Computed values

We ran r2SCAN on EuNbO4 [R-3m] and found that its ΔE_f is -3.0 eV per atom. We ran PBE on Rh2Pd3In6 [P4/mmm] and found that its B_0 is 111 GPa. When portlandite (CaO2H2) is calculated with r2SCAN+D3, the net magnetic moment μ is 0.0 μ_B/atom. We ran r2SCAN+rVV10 on Bi2GaCa3Ba3F [Amm2] and found that its ΔE_f is -1.4 eV per atom. When Al3PSe3 [Pc] is calculated with r2SCAN, the V/N is 24 Å³ per atom. When Fe3Mn3SiAs2 [P-62m] is calculated with r2SCAN, the V/N is 13 Å³ per atom. When ordered FeAs0.75P0.25 [Pm] is calculated with r2SCAN, the calculated energy gap is 0.0 eV. When HfTa3O6 [R-3] is calculated with r2SCAN, the V/N is 14 Å³ per atom. We ran r2SCAN on CdNi3N [Pm-3m] and found that its net magnetic moment μ is 0.0 μ_B/atom. When trigonal Rb2GeF6 is calculated with PBE, the mass density is 3.85 g/cm^3, the energy above the lowest-energy combination of other phases is 10 meV atom⁻¹ and the cohesive energy of the solid is 4.10 eV per atom. We ran r2SCAN+rVV10 on SrPbP2S6 [P21] and found that its ΔE_f is -0.9 eV per atom. We ran RPBE on Bi2Pd [Pa-3] (compare: structure) and found that its volume calculated with the RPBE functional is 27.33 Å³ per atom and its formation energy computed using the RPBE functional is -0.177 eV per atom. In the lab, Bi2Pd (I4/mmm) shows a volume of 24.46 Å³/atom (diffraction). We ran r2SCAN+D4 on C4S4F6 [P-1] and found that its V/N is 16 Å³ per atom. We ran r2SCAN on TiCdO3 [P21/c] and found that its V/N is 12 Å³ per atom. As measured, TiCdO3 (Pna21) has a volume of 11.03 Å³/atom (diffraction). When BiAuLi2 [F-43m] is calculated with PBE, the V/N is 20 Å³ per atom. In experiments on it, the volume is 18.38 Å³/atom (diffraction). When CrMgN2 [P63/mmc] (spin polarization neglected) is calculated with r2SCAN, the V/N is 9 Å³ per atom. When MnLiF3 [R32] is calculated with r2SCAN, the V/N is 11 Å³ per atom. When PdMnLiSi [F-43m] is calculated with r2SCAN, the mass density is 6.04 g/cm^3, the energy above the lowest-energy combination of other phases is 68 meV atom⁻¹, the cohesive energy of the solid is 3.85 eV per atom and the density of states at the Fermi energy is 0.21 per eV per atom. When Gd6O7Se2 [P-3m1] is calculated with PBE, the mass density is 7.95 g/cm^3, the energy above the lowest-energy combination of other phases is 26 meV atom⁻¹ and the cohesive energy of the solid is 6.45 eV per atom. We ran r2SCAN on Al9Cu6Mn2Ce2 [R-3m] and found that its net magnetic moment μ is 0.0 μ_B/atom. We ran r2SCAN+rVV10 on ZnGdCsSe3 [Cmcm] and found that its modulus of rigidity (G) is 18 GPa and its Young's modulus of elasticity is 45 GPa. When ZnBaSi2Te6 [P1] is calculated with r2SCAN+rVV10, the V/N is 33 Å³ per atom. We ran r2SCAN+U on CrMn2SbO6 [P21/c] and found that its maximum spin polarization of the current over all directions is 0.0 %, its maximum altermagnetic spin splitting is 0.00 eV, its average altermagnetic spin splitting is 0.000 eV and its stabilization energy of the best altermagnetic state over the best non-altermagnetic state is -2.6 meV per magnetic atom. We ran r2SCAN linear response, mean field on AlMnNaAs2 [P-4m2] and found that its mean-field T_N from linear-response exchange constants is 710 K. When Co2GdB2 [I4/mmm] is calculated with PBE, the modulus of rigidity (G) is 101 GPa and the Young's modulus of elasticity is 244 GPa. We ran HSE06 on YLuLi2O4 [P21/m] and found that its net magnetic moment μ is 0.0 μ_B/atom. When Fe4NaS4 [P2/m] is calculated with r2SCAN+rVV10, the V/N is 20 Å³ per atom. When TaI5 [P63/mmc] is calculated with optB86b-vdW, the lattice energy U_L is 113.2 kJ/mol. When Mn3LiO4 [Immm] is calculated with r2SCAN+U (remark: the magnetic order is undecided), the net magnetic moment μ is 0.0 μ_B/atom. We ran r2SCAN on Pt2BaNaAs2 [P-3m1] and found that its ΔE_f is -0.8 eV per atom. We ran r2SCAN on NiMg3Sc3Si2 [P-62m] and found that its mass density is 3.24 g/cm^3, its energy above the lowest-energy combination of other phases is 41 meV atom⁻¹, its cohesive energy of the solid is 3.98 eV per atom and its density of states at the Fermi energy is 0.26 per eV per atom. We ran PBE on ScBiBa2O6 [R-3] and found that its ΔE_f is -2.4 eV per atom.